First-principles data

Formula	Space group	System	lab value	Method	Volume [Å³ per atom]
fluorite CdF₂	-	under biaxial strain of -1.6% in the (001) plane	unstrained CdF2 (Fm-3m): volume = 13.03 Å³/atom (diffraction)	LDA	12.3
Al3 Cu1	I4/mmm, tetragonal	-	-	MACE-MPA-0 (machine-learned potential)	15.1